Computed values

Calculations on B3 hafnium mononitride (-1.2% isotropic strain within the (001) plane) with PW91 yield a volume of 15 Å³ per atom. Experiment gives unstrained HfN (Fm-3m) a volume of 11.53 Å³/atom (diffraction).